DFT results

ScGaAl₂N₄ (P4̄2m, #111), (001) plane strained biaxially by +1.6% / PBE / average volume per atom 12.2 A^3/atom
hexagonal lithium zinc antimonide (P6₃mc, #186), at 3 GPa / r2SCAN+rVV10 / m_e* 0.32 m0
Ga₃AlP₃As (Cm, #8), ε_[010] = -3%, uniaxial / PBEsol / maximum first-shell Ga–neighbour separation r_max 2.439 Å / mean transverse normal strain 0.703 %
Pb₂HfNbO₆ (P4/mmm, #123), under biaxial strain of +2.25% in the (100) plane, other dimensions fixed / PBEsol / strain energy E_s 17.13 meV atom⁻¹ / average in-plane stress (tensile positive) 8.886 GPa
Pt₄SeS₇, two-dimensional structure, +0.5% in-plane biaxial strain / r²SCAN / hole effective mass (harmonic mean over directions) 0.754 m0 / strain energy E_s 0.626 meV atom⁻¹ / mean in-plane stress (σ_xx + σ_yy)/2 (negative in compression) 0.594 N/m
Sc₂InGaO₆ (P3̄m1, #164) / PBEsol / softest optical mode frequency at q = 0 (negative if unstable) 68.94 cm⁻¹ / relative permittivity ε_r (electronic contribution, averaged over directions) 4.783 / long-wavelength index of refraction (isotropic average) 2.187 / extraordinary minus ordinary refractive index -0.047
tin tetrafluoride (I4/mmm, #139) / PBE+D3(BJ) / softest optical mode frequency at q = 0 (negative if unstable) 133.3 cm⁻¹ / relative permittivity ε_r (electronic contribution, averaged over directions) 2.450 / long-wavelength index of refraction (isotropic average) 1.565 / extraordinary minus ordinary refractive index -0.003
Hf₂CO (R3̄m, #166) / PBE / average volume per atom 12.3 A^3/atom
GeSnN2 (R-3m), at 7.5 GPa / WC / computed electronic band gap 0.00 eV
In₂Al₂AsSb₃ (Pmm2, #25) / r²SCAN / computed electronic band gap 0.73 eV
SnSi₄C₅ (Cm, #8) / PBEsol / formation enthalpy -0.02 eV per atom
hexagonal barium titanium sulfide (P6₃/mmc, #194), at 1.5 GPa / PBE / unit-cell edge length a 6.707 Å / c 5.790 Å / D_calc 4.143 g/cm^3 / mean nearest-neighbour distance 2.611 Å / min. S–1NN distance 2.425 Å / maximum first-shell S–neighbour separation r_max 2.425 Å; vs experiment: BaTiS3 (2H-BaNiO3 type, P63/mmc) at ambient pressure: a = 6.743, c = 5.832 Å
SrLuAl₄Ge₄ (P2/m, #10) / PW91 / computed electronic band gap 0.00 eV
ZrTaTi₂Si₄ (Pmm2, #25) / LDA / density of electronic states g(E) within roughly 0.2 eV on either side of the Fermi level 0.537 states/eV per atom
Cu3ISn2N (R3m) / PBEsol / formation enthalpy 0.25 eV per atom
periclase (magnesia) / PET-OMAD-S+D3(BJ) (machine-learned potential) / average volume per atom 9.1 A^3/atom; vs experiment: volume 9.34 Å³/atom (296 K, diffraction)
WMoS₂Te₂ (P6̄m2, #187) / LDA / softest optical mode frequency at q = 0 (negative if unstable) 32.47 cm⁻¹
Ag₂CuBi (Pmm2, #25) / PBE+D3(BJ) / density of electronic states g(E) within roughly 0.2 eV on either side of the Fermi level 0.381 states/eV per atom
HTaO₃ (R3̄, #148) / PBE0@PBE / computed E_g^dir 5.425 eV
MoReS₂Se₂, two-dimensional structure, +1% in-plane biaxial strain / PBE+SOC (remark: doubtful) / WF 4.71 eV
SbFeO₃ (P4mm, #99) / vdW-DF-cx (remark: doubtful) / hole effective mass (harmonic mean over directions) 0.951 m0
La₃CrPbO₈ (Cmcm, #63) / PBE+U / formation enthalpy -3.04 eV per atom
ScPb₂SbO₆ (Fm3̄m, #225) / PBEsol / softest optical mode frequency at q = 0 (negative if unstable) -144.2 cm⁻¹
HfSi₇C₈ (P3m1, #156) / PBE / hole effective mass (harmonic mean over directions) 0.818 m0